Computed values

compound & symmetry & case & expt. & theory & remark & result \\
\hline
Heusler GaCo$_2$Fe & - & - & volume = 11.80 Å³/atom (diffraction) & BEEF-vdW & - & volume 11.8 Å³ per atom \\
NiPtRu$_2$N & P4/mmm & at a pressure of 10 GPa & - & DFT-r2SCAN & - & volume 11.8 Å³ per atom \\
Al$_3$CoNb$_2$ & R$\bar{3}$m & - & - & RPA@r2SCAN & - & energy of formation -0.43 eV per atom \\
C$_{18}$H$_8$N$_4$O$_2$ & C2/m & at a pressure of 4 GPa & - & DFT-r2SCAN & - & calculated smallest direct gap 1.530 eV \\
Ru2Ir3Co & Amm2 & - & - & DFT-PBEsol & - & volume 13.3 Å³ per atom \\
BiAsTe & Pnma & constrained to the BiAsSe lattice & - & DFT-r2SCAN & - & density of states within about 0.4 eV of the Fermi level 0.131 states/eV per atom \\
orthorhombic perovskite barium titanium oxide & - & [001], [010] shear strain component = +3.6% & unstrained BaTiO3 (phase not stated): electron mass = 10 m_e (smallest effective mass, slightly oxygen-deficient) & PBEsol+D3(BJ)-ATM & doubtful & mean electron mass 0.58 electron masses \\
Pd$_2$PtCo & I$\bar{4}$m2 & - & - & PBEsol+DMFT & - & largest lasting moment of a d shell in the paramagnet 1.876 μB; largest instantaneous moment of a d shell 2.008 μB \\
Pb$_2$Hg$_2$SSe$_3$ & P3m1 & - & - & DFT-r2SCAN & - & mean electron mass 0.10 electron masses \\
Au$_3$Ag$_2$MgSr & C2 & - & - & DFT-HSE06 & - & volume 20.7 Å³ per atom \\
MnCo & Pnma & - & - & DFT-r2SCAN & - & elastic Debye temperature 658.2 K \\
MgHg2Te3 & Cc & - & - & DFT-r2SCAN & - & bulk modulus 39 GPa \\
C$_{10}$H$_8$Cl$_2$AgI$_2$N$_2$ & P$\bar{1}$ & -3.6% biaxial strain in (001), no Poisson relaxation & - & DFT (LDA) & - & density of states within about 0.4 eV of the Fermi level 0.110 states/eV per atom \\
ReCl4 & Cmmm & - & - & r2SCAN+rVV10 & doubtful: it relaxed to a cell whose proportions differ from the given one's by over 8% & volume 23.3 Å³ per atom \\
Ba$_2$SbBr & R$\bar{3}$m & - & - & rSCAN & - & energy of formation -1.82 eV per atom \\
Ti2CoMg & #216 & lattice parameters set to Mn2CoMg values & - & DFT-r2SCAN & doubtful & density of states within about 0.2 eV of the Fermi level 0.971 states/eV per atom; mean Fermi velocity 2.676 10⁵ m/s; spin polarisation near the Fermi level 60.18 %; largest spin moment on one atom 0.956 μB \\
SnNiRhLaSb & P4/nmm & -3% biaxial strain in (100), no Poisson relaxation & - & PBEsol+DMFT & - & largest lasting moment of a d shell in the paramagnet 0.133 μB; largest instantaneous moment of a d shell 1.167 μB; mass enhancement of the quasiparticles 1.127 \\
Rb2KCu3Bi2 & R-3m & - & - & vdW-DF3-opt2 & - & hole mass (harmonic mean over directions) 0.634 m_e \\
IrNiSi & P4/nmm & - & - & SevenNet-l3i5 (machine-learned potential) & - & volume 12.7 Å³ per atom \\
Cu$_4$Pd$_5$ & I4/mmm & under biaxial strain of +1% in the (100) plane & - & DFT (LDA) & - & calculated band gap 0.00 eV \\
GaCo$_9$Sc$_2$ & P4/mmm & - & - & HISS & - & density of states within about 0.4 eV of the Fermi level 0.165 states/eV per atom; spin polarisation near the Fermi level 77.12 %; largest spin moment on one atom 2.264 μB \\
Cu$_4$BeS$_5$ & R3m & under biaxial strain of -0.5% in the (11$\bar{2}$0) plane & - & DFT-r2SCAN & - & calculated band gap 0.00 eV \\
CoV & Pm$\bar{3}$m & uniaxial strain ε = +3% along [111] & - & PET-OMat-S (machine-learned potential) & - & energy relative to the unstrained cell 7.376 meV/atom; uniaxial stress, positive in tension 6.484 GPa \\
tetrafluorosilane (SiF$_4$) & C2/c & - & SiF4 (I-43m): volume = 15.83 Å³/atom (diffraction) & r2SCAN+D3(BJ) & doubtful & volume 13.6 Å³ per atom \\